Task: estimate the r2SCAN+U+rVV10 result for WTc3N3Cl9 (space group Cm).
Answer: maximum local magnetic moment 1.05 μB, magnetization 0.00 T and min(E_non-FM) − EFM -54 meV per magnetic atom

Task: estimate the r²SCAN result for ScFeP (space group Pnma).
Answer: maximum local magnetic moment 2.44 μB, magnetization 0.54 T, magnitude of the spin polarization at the Fermi level 69 % and min(E_non-FM) − EFM 48 meV per magnetic atom

In experiments on Fe3Si (Fm-3m), the ordered moment is 2.4 μB (for Fe) and the saturation magnetisation is 1.24 T.
Task: estimate the r²SCAN result for Fe3Si (space group P63/mmc).
Answer: maximum local magnetic moment 2.51 μB, magnetization 1.82 T, magnitude of the spin polarization at the Fermi level 17 % and min(E_non-FM) − EFM 51 meV per magnetic atom

Task: estimate the r2SCAN+U result for monoclinic TiVO₄ (space group Cm, monoclinic).
Answer: maximum local magnetic moment 0.76 μB, magnetization 0.17 T and min(E_non-FM) − EFM 2 meV per magnetic atom

Task: estimate the r²SCAN result for cubic NaEuIrH₆ (space group F-43m, cubic) (remark: the magnetic order is undecided).
Answer: maximum local magnetic moment 6.73 μB, magnetization 0.82 T and min(E_non-FM) − EFM 4 meV per magnetic atom

Task: estimate the r2SCAN+U result for orthorhombic CoPt₃O₆ (space group Cmmm, orthorhombic).
Answer: maximum local magnetic moment 2.66 μB, magnetization 0.00 T and min(E_non-FM) − EFM -4 meV per magnetic atom

Task: estimate the r2SCAN+U result for rhombohedral K₂Ni₂(TeO₃)₃ (space group R3m, rhombohedral).
Answer: maximum local magnetic moment 1.71 μB, magnetization 0.00 T and min(E_non-FM) − EFM -4 meV per magnetic atom

Q: What does r2SCAN+U give for tetragonal MnRuO₄ (space group I4₁md, tetragonal) (remark: the magnetic order is undecided)?
A: The maximum local magnetic moment is 2.69 μB and the magnetization is 0.00 T.

Task: estimate the r²SCAN result for TaWFeB2 (space group Cmmm).
Answer: maximum local magnetic moment 2.15 μB, magnetization 0.00 T, magnitude of the spin polarization at the Fermi level 0.0 % and min(E_non-FM) − EFM -28 meV per magnetic atom

Task: estimate the r2SCAN+rVV10 result for orthorhombic CsIrO₄ (space group Ima2, orthorhombic).
Answer: maximum local magnetic moment 0.55 μB, magnetization 0.00 T and min(E_non-FM) − EFM -4 meV per magnetic atom

Q: What does r2SCAN+U give for rhombohedral ZnCr₂F₁₂ (space group R-3, rhombohedral) (remark: the magnetic order is undecided)?
A: The maximum local magnetic moment is 0.85 μB, the magnetization is 0.12 T and the min(E_non-FM) − EFM is 0.0 meV per magnetic atom.

Q: What does r2SCAN+U give for orthorhombic KMnFeF₇ (space group Imma, orthorhombic)?
A: The maximum local magnetic moment is 4.09 μB, the magnetization is 0.08 T and the min(E_non-FM) − EFM is -58 meV per magnetic atom.